Task: estimate the evGW@r²SCAN result for BiN2F5 (Immm).
Answer: calculated smallest valence-to-conduction band gap at the same k-point 8.232 eV

Task: estimate the DFT-PBEsol result for CuAg3V4O12 (Immm) (-1.5% biaxial strain in the (001) plane).
Answer: atomic volume 9.8 A^3/atom

Task: estimate the DFT-r2SCAN result for AgI3 (R-3m) (at 1.5 GPa).
Answer: atomic volume 37.1 A^3/atom

Task: estimate the DFT-PBEsol result for Mn4Ru8SbAs3 (Pm-3m) (-2.25% [001] uniaxial strain).
Answer: atomic volume 13.5 A^3/atom

Q: What does TASK give for CePt2Zn3 (P6/mmm) (biaxially strained by -2% in the (0001) plane)?
A: The magnetic moment per atom is 0.14 μ_B/atom.

Q: What does DFT-PBEsol give for RhPd3Cu4 (I4/mmm)?
A: The bulk modulus B0 is 193 GPa.

Q: What does WC give for MgVO3 (Cmcm)?
A: The atomic volume is 14.0 A^3/atom.
Experiment gives MgVO3 (Cmmm) a volume of 13.88 Å³/atom (diffraction).

Task: estimate the HSE06+D3 result for C4F6 (R-3m) (remark: doubtful: two programs disagree under rVV10).
Answer: atomic volume 13.9 A^3/atom